Computed values

tetragonal AgZn2AlTe4 (I-42m, No. 121), electron carriers by HSE06 with spin–orbit coupling -> largest ratio of power factor to scattering time at room temperature with a thermopower of at least 100 μV/K in magnitude 1.4 ×10¹⁰ W/(m K² s), largest ratio of power factor to scattering time at 600 K with a thermopower of at least 100 μV/K in magnitude 5.9 ×10¹⁰ W/(m K² s)
monoclinic TlErP2Se6 (P2_1, No. 4) by r2SCAN+rVV10 -> F_vib(50 K) 31 meV/atom, F_vib(100 K) 25 meV/atom, F_vib(200 K) 0.0 meV/atom, F_vib(298 K) -35 meV/atom, F_vib(600 K) -183 meV/atom, F_vib(1000 K) -440 meV/atom
monoclinic Mg2Cd2TeSe3 (C2, No. 5), p-type conduction by r2SCAN with spin–orbit coupling -> Seebeck coefficient (1e+18 cm⁻³ doping, 300 K) 529 μV/K, Seebeck coefficient (1e+19 cm⁻³ doping, 300 K) 336 μV/K, Seebeck coefficient (1e+20 cm⁻³ doping, 300 K) 170 μV/K, Seebeck coefficient (1e+21 cm⁻³ doping, 300 K) 62 μV/K
tetragonal KN3 (I4/mcm), holes by HSE06 with spin–orbit coupling -> Seebeck coefficient (1e+18 cm⁻³ doping, 300 K) 607 μV/K, Seebeck coefficient (1e+19 cm⁻³ doping, 300 K) 409 μV/K, Seebeck coefficient (1e+20 cm⁻³ doping, 300 K) 221 μV/K, Seebeck coefficient (1e+21 cm⁻³ doping, 300 K) 85 μV/K
Cr5SnSe8 (Cm) by DFT (r2SCAN) -> average Cr vibrational frequency ω_av 207 1/cm, average Sn vibrational frequency ω_av 49 1/cm, average Se vibrational frequency ω_av 146 1/cm
trigonal sodium hexachlororhodate(III) (P-31c, No. 163) by DFT (r2SCAN) -> centre of the most intense infrared absorption band 304 1/cm, band strength A of the most intense IR absorption 319 km/mol, ΣI_IR 1032 km/mol, highest LO frequency of the IR-active modes 325 1/cm
orthorhombic Na2AgSb (Cmcm, No. 63) by r2SCAN and r2SCAN+rVV10 -> ε(0) 15.8
orthorhombic nickel selenate (Cmcm, No. 63), at 600 K by r2SCAN+U -> frequency below which phonons contribute 50% of κ_L 79 1/cm, frequency below which phonons contribute 90% of κ_L 196 1/cm
monoclinic Ti4GeSi3 (P2_1/m, No. 11) by DFT (r2SCAN) -> average Ti vibrational frequency ω_av 244 1/cm, average Ge vibrational frequency ω_av 202 1/cm, average Si vibrational frequency ω_av 338 1/cm
tetragonal Cd3BeS4 (I-42m, No. 121) by DFT (r2SCAN) -> average Cd vibrational frequency ω_av 100 1/cm, average Be vibrational frequency ω_av 448 1/cm, average S vibrational frequency ω_av 258 1/cm
tetragonal K2Na4Be2O5 (P4_2/mnm, No. 136), at 600 K by DFT (r2SCAN) -> κ_L along a in a single 100 nm grain 1.9 W/(m·K), lattice thermal conductivity κ_L of an individual 100 nm crystallite along the b axis 1.9 W/(m·K), lattice contribution to the thermal conductivity along c within one grain of size 100 nm 1.1 W/(m·K)
orthorhombic Sr2Mn2O5 (Pbam, No. 55), at 300 K by r2SCAN+U -> a-axis phonon thermal conductivity κ_ph 4.5 W/(m·K), lattice contribution to the b-axis thermal conductivity 4.2 W/(m·K), κ_ph ∥ c 6.4 W/(m·K)
cubic Mg3BiN (Pm-3m, No. 221) by HSE06 with spin–orbit coupling -> S_undoped(600 K) with DOS scattering -55 μV/K, S_undoped(900 K) with DOS scattering -74 μV/K
tetragonal Ba2SrTi2O7 (I4/mmm, No. 139) by DFT (r2SCAN) (remark: has imaginary modes) -> ε_∞ 5.06, refractive index n 2.25, refractive index anisotropy (Δn) 0.048, sub-bandgap reflectance 0.148, electronic polarizability 22.8 Å³ per formula unit, highest LO frequency of the IR-active modes 753 1/cm
rhombohedral Hf8C5N3 (R-3m, No. 166) by DFT (r2SCAN) -> one-dimensional r.m.s. amplitude of vibration of hafnium atoms at 0 K 0.026 Å, one-dimensional r.m.s. amplitude of vibration of carbon atoms at 0 K 0.050 Å, one-dimensional r.m.s. amplitude of vibration of nitrogen atoms at 0 K 0.051 Å
orthorhombic Ba2BiFeS5 (Pnma, No. 62) by r2SCAN+rVV10 -> atomic volume 26.4 Å3/atom; vs experiment: volume 26.52 Å³/atom (293 K, diffraction)
monoclinic SrFe2O4 (P2_1/c, No. 14) by r2SCAN+U -> enthalpy of formation -2.16 eV atom⁻¹
B2 VRu (Pm-3m, No. 221) by DFT (r2SCAN) -> F_vib(50 K) 31 meV/atom, F_vib(100 K) 28 meV/atom, F_vib(200 K) 10 meV/atom, F_vib(298 K) -19 meV/atom, F_vib(600 K) -151 meV/atom, F_vib(1000 K) -384 meV/atom
tetragonal Cu2BeSiSe4 (I-42m, No. 121) by DFT (r2SCAN) -> ε(0) 9.8
monoclinic indium(III) sulfide (Cm, No. 8) by r2SCAN+rVV10 -> spontaneous polarisation 17.5 μC/cm2, upper-bound estimate of the polarization reversal barrier E_b 4.9 meV/atom, upper limit on the depth of the polar energy well 4.9 meV/atom, upper bound on the ideal switching field 3.0 MV/cm, nonpolar reference energy per atom above the polar state 4.9 meV/atom
BaYAgSe3 (Cmcm), holes by r2SCAN with spin–orbit coupling -> Seebeck coefficient (1e+18 cm⁻³ doping, 300 K) 429 μV/K, Seebeck coefficient (1e+19 cm⁻³ doping, 300 K) 241 μV/K, Seebeck coefficient (1e+20 cm⁻³ doping, 300 K) 110 μV/K, Seebeck coefficient (1e+21 cm⁻³ doping, 300 K) 36 μV/K
hexagonal Al5C3N (P6_3mc, No. 186) by HSE06 with spin–orbit coupling -> S_undoped(900 K) with DOS scattering -856 μV/K
AsS5F (P1) by r2SCAN and r2SCAN+rVV10 (remark: signs depend on the cell's orientation) -> r31 -3.12 pm/V, r53 -3.06 pm/V, r51 -2.09 pm/V, r33 -2.08 pm/V, r32 1.97 pm/V, r13 -1.20 pm/V
tetragonal BaSr3Sb2O (I4mm, No. 107), at 300 K by r2SCAN+rVV10 -> a-axis phonon thermal conductivity κ_ph 3.3 W/(m·K), lattice contribution to the b-axis thermal conductivity 3.3 W/(m·K), κ_ph ∥ c 1.5 W/(m·K)